Calculated properties

Cd2SSe (P3m1); r²SCAN; mean atomic volume 27.2 Å³/atom
Sn<sub>2</sub>GeSiO<sub>8</sub> (Cmm2, no. 35); PBEsol; mean atomic volume 10.3 Å³/atom
Co2PtRuSi8 (Pmm2); r²SCAN; DOS within ~0.4 eV of E<sub>F</sub> 0.347 states/eV per atom
Mn<sub>2</sub>CoNi (Pmmm, no. 47), -1% biaxial strain in the (001) plane; PBEsol; magnetic moment per atom 0.00 μ_B/atom
Co<sub>5</sub>Pt<sub>3</sub>SiGe<sub>3</sub> (P3m1, no. 156); MACE-MPA-0 (machine-learned potential); second-order elastic constant C<sub>44</sub> 44.38 GPa; polycrystalline Poisson's ratio ν (Hill average) 0.419; polycrystalline longitudinal sound velocity 4.420 km/s; speed of sound (shear waves, polycrystal) 1.651 km/s; Debye temperature (elastic) 235.8 K
Sn2GeSi (P-4m2); r2SCAN+rVV10; Voigt–Reuss–Hill shear modulus 39.17 GPa; Hill Young's modulus E<sub>H</sub> 97.16 GPa; second-order elastic constant C<sub>11</sub> 121.1 GPa; second-order elastic constant C<sub>12</sub> 22.45 GPa; second-order elastic constant C<sub>13</sub> 43.65 GPa
MnCo2Ni (P4/mmm); LAK (remark: doubtful: it includes the strain energy of another functional's geometry); E<sub>f</sub> 0.10 eV per atom
Mn<sub>2</sub>P<sub>2</sub>S<sub>3</sub>Se<sub>3</sub> (R3, no. 146), +1% biaxial strain in the (0001) plane; rev-vdW-DF2; out-of-plane strain ε<sub>⊥</sub> for the (0001) orientation -0.553 %
MnCu<sub>3</sub>N (P4/mmm, no. 123); LDA (remark: not the ground state; doubtful: it includes the strain energy of another functional's geometry); E<sub>f</sub> 0.00 eV per atom
P (Cmce, no. 64), +1.6% biaxial strain in the (010) plane; PBE+D3(BJ) (remark: without LO-TO splitting); highest Γ-point phonon frequency 449 cm-1; vs expt.: unstrained P (orthorhombic A17 black phosphorus, Cmce): highest zone-centre phonon 467 cm⁻¹ (Raman)
ScIn<sub>2</sub>AlN<sub>4</sub> (C2/m, no. 12); PBEsol; calculated VBM–CBM gap 1.52 eV
MoS<sub>2</sub>, two-dimensional structure, +1.6% uniaxial strain in its plane, at right angles to a shortest lattice vector, other dimensions held; GFN1-xTB (tight binding); ΔE vs. the undeformed cell 2.051 meV/atom; 2D uniaxial stress σ (positive in tension) 1.300 N/m
CaCd<sub>2</sub>ZnO<sub>4</sub> (Cm, no. 8); MACE-MPA-0 (machine-learned potential); mean atomic volume 15.9 Å³/atom
ScAlO3 (R32); PBE; mean atomic volume 10.3 Å³/atom; vs expt.: ScAlO3 (Pnma): volume 9.30 Å³/atom (293 K, diffraction)
Pr<sub>3</sub>ZnC (Pm-3m, no. 221); PBE; ρ 6.719 g cm⁻³; ⟨d<sub>NN</sub>⟩ 2.697 Å; cell parameter a 4.981 Å; average nearest-neighbor distance at the 12-coordinate Zn site 3.522 Å
HfMoN2 (P-3m1); MACE-MPA-0 (machine-learned potential); mean atomic volume 11.3 Å³/atom
NaScMn<sub>2</sub>O<sub>4</sub> (P4/nmm, no. 129); r²SCAN; maximum atom-resolved spin moment 4.350 μB
ScYTi2O6 (R32), at 4.5 GPa; r²SCAN; magnetic moment per atom 0.20 μ_B/atom
WMoSe<sub>4</sub>, two-dimensional structure; LDA; VBM depth below vacuum 5.47 eV
hexagonal Ge<sub>2</sub>Sb<sub>2</sub>Te<sub>5</sub> (P-3m1, no. 164), +2% uniaxial strain along [11-20], other dimensions held; LDA; calculated lowest direct band-gap energy E<sub>dir</sub> 0.258 eV; vs expt.: unstrained Ge2Sb2Te5 (hexagonal, P-3m1): optical gap 0.5 eV
bcc Rb; PET-OMAD-S (machine-learned potential); mean atomic volume 84.5 Å³/atom; vs expt.: volume 88.14 Å³/atom (77 K, diffraction)
WMoSe<sub>2</sub>Te<sub>2</sub> (P-6m2, no. 187), -2% uniaxial strain along [11-20]; rev-vdW-DF2; mean atomic volume 22.6 Å³/atom
rock-salt LiCl (Fm-3m); HSE06; calculated lowest direct band-gap energy E<sub>dir</sub> 7.867 eV; vs expt.: band gap 9.4 eV
BaSnZr<sub>2</sub>O<sub>6</sub> (Pmm2, no. 25); MACE-MPA-0 (machine-learned potential); E<sub>f</sub> -2.97 eV per atom